Compound & Space group & Method & Result & expt. \\
\hline
Mg2Pb & Fm-3m & GGA-PBE & mean atomic volume 27.6 Å³ per atom & volume = 26.62 Å³/atom (diffraction) \\
Zr$_2$Co & I4/mcm & vdW-DF2 & magnetic moment 0.00 Bohr magnetons per atom & - \\
LaPt & Cmcm & SCAN & ΔH$_f$ -1.39 eV per atom & formation enthalpy = -199 kJ/mol, or -1.03 eV/atom (298 K, high temperature calorimetry) \\
AlB2-type MnB$_2$ & - & rVV10 & a-axis length 2.995 Å; lattice parameter c 2.964 Å & a = 3.009, c = 3.037 Å (hexagonal) \\